HSE12 run on Al₂ScN₃ (space group P3m1), at 4 GPa finished: calculated direct band gap = 4.641 eV
LDA run on Ca₂SeTe (space group R3̄m) finished: calculated direct band gap = 2.221 eV
DD-r2SCANH run on NOF (nitrosyl fluoride) (space group P2₁2₁2₁), at 3 GPa (remark: doubtful: the cells may differ in a second way, such as a distortion that only some of them made, so their differences needn't come from the stated change) finished: calculated direct band gap = 5.976 eV
HSE06+D3(BJ) run on InGaSe2 (space group R3m) finished: calculated direct band gap = 1.319 eV, hole effective mass mh* harmonically averaged over directions = 0.272 m_e, Hill-averaged shear modulus GH = 20.70 GPa, E_Hill = 51.79 GPa, elastic constant C11 = 89.29 GPa, elastic constant C12 = 26.23 GPa
MGGAC run on Zn₂CdBeS₄ (space group R3m), biaxially strained by +3% in the (0001) plane finished: calculated direct band gap = 2.890 eV
GW (G0W0 from r2SCAN) run on PtSnS₂Se₂ (space group P3m1) finished: calculated direct band gap = 2.038 eV
vdW-DF2 run on Zn₅CdS₆ (space group R3m) finished: calculated direct band gap = 1.106 eV
PBEsol0+SOC run on AlTlCu₂S₃Se (space group P1) finished: calculated direct band gap = 1.904 eV
DD-r2SCANH run on Na3Hg2In3Te8 (space group P-4) finished: calculated direct band gap = 1.542 eV
GW (G0W0 from HSE06) run on MgCdZn2Se4 (space group P-42m) finished: calculated direct band gap = 2.884 eV
PBEsol+D3(BJ) run on Ga5Al3P8 (space group P3m1), on the lattice of Ga5Al3As8 finished: calculated direct band gap = 1.119 eV
PBE0+SOC run on AgLuSeTe (space group R3̄m) finished: calculated direct band gap = 2.784 eV
LC-ωPBE run on LaCu2BiO2Se2 (space group P4mm), +0.5% biaxial strain in the (100) plane finished: calculated direct band gap = 5.423 eV
HISS+SOC run on Ga₂BAs₂Sb (space group Imm2) finished: calculated direct band gap = 2.062 eV
PBEsol run on KNaMg2Sn4O10F2 (space group C2/m) finished: calculated direct band gap = 2.011 eV
BLYP run on Sr2HfO3F2 (space group P4/nmm) finished: calculated direct band gap = 4.311 eV
DD-r2SCANH run on SnPbHgO2Cl2 (space group Cm) finished: calculated direct band gap = 3.615 eV
B3LYP run on Cd3Be3S2Se4 (space group P3m1) finished: calculated direct band gap = 2.348 eV
TPSSh run on GeInSbSe (space group P3m1), constrained to the GeGaSbSe lattice finished: calculated direct band gap = 0.759 eV
HSE06 run on zinc-blende gallium nitride (space group F4̄3m), at 3 GPa finished: calculated direct band gap = 3.111 eV; vs experiment: GaN (zincblende, F-43m) at ambient pressure: band gap = 3.3 eV (extrapolated to 0 K)
r2SCAN run on AlGaMgSeS₂Te (space group P1), biaxially strained by -1.6% in the (001) plane finished: calculated direct band gap = 2.612 eV
LDA run on TiCa₂GeO₆ (space group Fm3̄m) finished: calculated direct band gap = 2.863 eV
r2SCAN run on ScGe2NbO8 (space group I-4m2) finished: calculated direct band gap = 3.865 eV
MS1 run on NbBiBa₂O₆ (space group R3̄), +2% (0001) biaxial strain, out-of-plane dimension fixed finished: calculated direct band gap = 2.415 eV; vs experiment: NbBiBa2O6 (double perovskite, R-3): smallest direct gap = 3.24 eV (film, UV-vis transmission and reflection)
HSE06 run on Sc₅LaO₉ (space group Cm), -2.4% [010] uniaxial strain, lateral dimensions fixed finished: calculated direct band gap = 4.886 eV
AM05 run on Na₂Rb₂STe (space group P4mm) finished: calculated direct band gap = 2.008 eV
HSE06 run on RbCs₂Br₃ (space group P3̄m1) finished: calculated direct band gap = 5.408 eV
HSE06 run on orthorhombic bismuth metasilicate (space group Cmc2₁) finished: calculated direct band gap = 4.032 eV
r2SCAN+rVV10+SOC run on AlGa₂B₂N₅ (space group R3m) finished: calculated direct band gap = 3.683 eV
HISS run on Ta2WO8 (space group Cm) finished: calculated direct band gap = 4.337 eV
LDA run on ZnTe (space group F-43m), +4.5% shear strain between [001] and [110] finished: calculated direct band gap = 0.860 eV; vs experiment: unstrained ZnTe (F-43m): band gap = 2.2 eV (approximate)
PBEsol run on 3R β-CuCNS, +2% [112̄0] uniaxial strain, lateral dimensions fixed finished: calculated direct band gap = 2.318 eV; vs experiment: CuCNS (rhombohedral beta-CuCNS, R3m): smallest direct gap = 3.84 eV (film, UV-vis absorption)